Simulation summary

When TaNb5C3N3 [Cm] is calculated with PBEsol, the shortest Nb nearest-neighbour distance is 2.167 Å and the distance from Nb to its farthest first-shell neighbor is 2.273 Å.
When Li2ZnVO4 [P-6m2] is calculated with PBE, the formation energy from the elements is -1.99 eV atom⁻¹.
We ran MACE-MPA-0 (machine-learned potential) on Sr2MgOsO6 [Fm-3m] and found that its min. optical phonon freq. at Γ (imag. as negative) is -102.5 cm-1.
When AgCuIn [Imma] is calculated with PW91, the atomic volume is 17.9 Å³/atom.
We ran PBE on ordered MnSi0.25Ge0.75 [R3] (+1.5% biaxial strain in the (11-20) plane) and found that its atomic volume is 13.3 Å³/atom.
When CdI2-type platinum diselenide (-1.5% biaxial strain in the (0001) plane) is calculated with PBE+D3(BJ), the atomic volume is 19.6 Å³/atom. In the lab, unstrained PtSe2 (P-3m1) shows a volume of 20.18 Å³/atom (diffraction).
We ran SCAN on Li4TeSeO8 [Amm2] (+1.5% biaxial strain in the (001) plane) (remark: doubtful) and found that its direction-averaged hole mass mh (harmonic mean) is 2.753 m_e.
We ran PBEsol on wurtzite MgTe [P63mc] and found that its atomic volume is 34.0 Å³/atom. In experiments on MgTe (P63mc), the volume is 33.00 Å³/atom (diffraction).
When ordered Ta0.5Nb0.5C [Pmm2] is calculated with PET-OMat-S (machine-learned potential) (remark: without LO-TO splitting), the maximum zone-center phonon frequency (no LO-TO splitting) is 547 cm-1.
When In4GaAlAs6 [Cm] (at 4 GPa) is calculated with LDA, the theoretical lowest direct band-gap energy E_dir is 0.315 eV.
We ran MACE-MPA-0 (machine-learned potential) on RhCo [R-3m] (+1.6% uniaxial strain along [0001]) and found that its atomic volume is 13.1 Å³/atom.
We ran PBEsol on Mg5In2 [C2/m] (+3% biaxial strain in the (100) plane, other dimensions held) (remark: doubtful) and found that its E_strained − E_unstrained is 11.86 meV/atom.
We ran PBE on Sr2TiPbO6 [P4/mmm] and found that its atomic volume is 14.0 Å³/atom.
We ran PBE on perovskite gadolinium scandate (+2% biaxial strain in the (001) plane) and found that its largest atomic spin magnetic moment is 6.777 μB, its E_strained − E_unstrained is 8.221 meV/atom and its ⟨σ∥⟩ (tension positive) is 5.291 GPa.
When lutetium tantalate [P-4m2] is calculated with mBJ (remark: doubtful), the CBM effective mass is 0.98 m_e.
When CaAl2ZrO6 [P4/mmm] is calculated with SevenNet-0 (machine-learned potential), the arithmetic mean of the Voigt and Reuss shear moduli is 113.5 GPa, the E_Hill is 286.4 GPa, the c11 is 359.2 GPa, the c12 is 126.7 GPa, the c13 is 121.3 GPa and the c33 is 344.3 GPa.